Computed values

r2SCAN+U run on Mo3Zn2O8 (P63mc) finished: bulk elastic modulus = 191 GPa
r²SCAN run on CoNd2N3 (Immm) finished: bulk elastic modulus = 171 GPa
r²SCAN run on dicalcium nitride (R-3m) finished: bulk elastic modulus = 37 GPa [expt.: bulk modulus 48.9 GPa (powder, synchrotron XRD in a diamond anvil cell without pressure medium)]
r²SCAN run on rock salt lanthanum arsenide (Fm-3m) finished: bulk elastic modulus = 70 GPa [expt.: bulk modulus 92 GPa]
r²SCAN run on pyrite-type ruthenium ditelluride finished: bulk elastic modulus = 120 GPa
r2SCAN+rVV10 run on AlAgGeTe4 (I-4) finished: bulk elastic modulus = 34 GPa
r2SCAN+rVV10 run on La5SbTe4 (I4/mmm) finished: bulk elastic modulus = 60 GPa
r²SCAN run on orthorhombic Ba2SiO4 (Pnma) finished: bulk elastic modulus = 80 GPa
r²SCAN run on MgAg3F6 (P21/c) finished: bulk elastic modulus = 73 GPa
PBEsol run on Ga4Rh4Ca3 (I-43m) finished: bulk elastic modulus = 102 GPa
r2SCAN+rVV10 run on 1T-HfTe2 (P-3m1) finished: bulk elastic modulus = 27 GPa
r²SCAN run on MoCaBa2O6 (Fm-3m) finished: bulk elastic modulus = 123 GPa
r2SCAN+rVV10 run on Bi2TeS2 (R-3m) finished: bulk elastic modulus = 34 GPa
r2SCAN+rVV10 run on Bi3PrSe6 (P21/m) finished: bulk elastic modulus = 40 GPa
r2SCAN+U run on Fe2Rb4O5 (C2/c) finished: bulk elastic modulus = 39 GPa
r²SCAN run on Ca2(O2)Cl2 (C2/m) finished: bulk elastic modulus = 21 GPa
r²SCAN run on Ti3C2P (P63/mmc) finished: bulk elastic modulus = 215 GPa
r2SCAN+rVV10 run on Sn2In3Ba (C2/m) finished: bulk elastic modulus = 39 GPa
r2SCAN+U run on Mo3Ca2O8 (P-1) finished: bulk elastic modulus = 125 GPa
r²SCAN run on Sr3Sn5 (Cmcm) finished: bulk elastic modulus = 36 GPa
r²SCAN run on Ni6H (P-3m1) finished: bulk elastic modulus = 205 GPa
r2SCAN+rVV10 run on Sr6GaN5 (P63/mcm) finished: bulk elastic modulus = 69 GPa
r²SCAN run on NiNbSi2 (Pnma) finished: bulk elastic modulus = 170 GPa
r²SCAN run on GaAgHo (C2/m) finished: bulk elastic modulus = 86 GPa